Benchmark for C3H5N3O4 (Cc)

Highest zone-center phonon (calculated without LO-TO splitting). In the lab it is 3142 cm⁻¹ (infrared). Calculations give 3323 cm⁻¹ with PET-MAD-S 1.6+D3(BJ) (machine-learned potential), 3246 cm⁻¹ with rVV10 and 3332 cm⁻¹ with r2SCAN+D3(BJ).

Volume. In the lab it is 9.47 Å³/atom (173 K, diffraction). Calculations give 8.95 Å³/atom with r2SCAN+rVV10, 9.129 Å³/atom with r2SCAN+D3(BJ), 9.107 Å³/atom with PET-MAD-S 1.6+D3(BJ) (machine-learned potential) and 9.261 Å³/atom with rVV10.